{"formula": "InAl2P3", "sg": "P3m1", "case": "in the unit cell of InAl2As3", "xc": "hybrid DFT (HSE06)", "calculated minimum direct energy gap [eV]": 2.084}
{"formula": "Mg4Bi2BrCl", "sg": "P2/m", "xc": "HSE06@PBE", "remark": "doubtful: the cells may differ in a second way, such as a distortion that only some of them made, so their differences needn't come from the stated change", "calculated minimum direct energy gap [eV]": 1.237}
{"formula": "GeS2O6", "sg": "P21/c", "case": "on the lattice of GeSe2O6", "xc": "DFT (PBE)", "calculated minimum direct energy gap [eV]": 2.270}
{"formula": "h-BN", "sg": "P63/mmc", "case": "+1.5% biaxial strain in the (0001) plane", "expt.": "BN (hexagonal layered, P63/mmc): smallest direct gap = 6.36 eV (film, 300 K, photocurrent excitation spectroscopy)", "xc": "GW (G0W0@PBE)", "calculated minimum direct energy gap [eV]": 4.951}